{"formula": "SrMg2N2", "sg": "P-3m1, No. 164", "xc": "r2SCAN+rVV10", "magnetic moment [μB per atom]": 0.00}
{"formula": "Na2LaGdTe4", "sg": "P2/m", "xc": "r2SCAN+rVV10", "formation energy [eV per atom]": -1.59}
{"formula": "Cs2Ag2GeS4", "sg": "Fddd, No. 70", "xc": "r2SCAN+rVV10", "volume [Å³ per atom]": 31.2}
{"formula": "AuAlO3", "sg": "C2/m, No. 12", "xc": "r2SCAN+rVV10", "formation energy [eV per atom]": -1.64}
{"formula": "ReNi2Os", "sg": "Pmmn, No. 59", "xc": "DFT-r2SCAN", "bulk modulus [GPa]": 321}
{"formula": "Na2TeI6", "sg": "R-3, No. 148", "xc": "rev-vdW-DF2", "magnetic moment [μB per atom]": 0.00}
{"formula": "Cs2KMnF6", "sg": "I4/mmm, No. 139", "xc": "DFT-PBE", "density [g/cm³]": 4.03, "energy above competing phases [meV/atom]": -8, "cohesive energy [eV/atom]": 4.04, "experiment": "density = 4.25 g/cm³ (powder, X-ray diffraction)"}
{"formula": "Rh2SF", "sg": "P-6m2, No. 187", "xc": "DFT-PBE", "magnetic moment [μB per atom]": 0.00}
{"formula": "Lu2AgCuSe4", "sg": "P2/m, No. 10", "xc": "DFT-HSE06", "calculated band gap [eV]": 2.05}
{"formula": "Na2Mg3Cl8", "sg": "R-3m, No. 166", "xc": "DFT-HSE06", "calculated least direct gap [eV]": 6.73}
{"formula": "AcMnO3", "sg": "Imma", "xc": "DFT-r2SCAN", "volume [Å³ per atom]": 12.5}
{"formula": "CdFeO3", "sg": "R-3, No. 148", "xc": "DFT-r2SCAN", "formation energy [eV per atom]": -1.32}
{"formula": "K2Ba2W3O12", "sg": "C2, No. 5", "xc": "DFT-HSE06", "calculated least direct gap [eV]": 6.08}
{"formula": "BaCu2Ge2", "sg": "I4/mmm, No. 139", "case": "non-spin-polarized", "xc": "DFT-r2SCAN", "shear modulus [GPa]": 36, "Young's modulus [GPa]": 91}
{"formula": "MgTi(BO3)2", "sg": "R-3", "xc": "r2SCANh", "formation energy [eV per atom]": -2.94}
{"formula": "Li2TiO3", "sg": "Imm2, No. 44", "xc": "DFT-r2SCAN", "volume [Å³ per atom]": 8.6, "experiment": "Li2TiO3 (C2/c): volume = 8.86 Å³/atom (diffraction)"}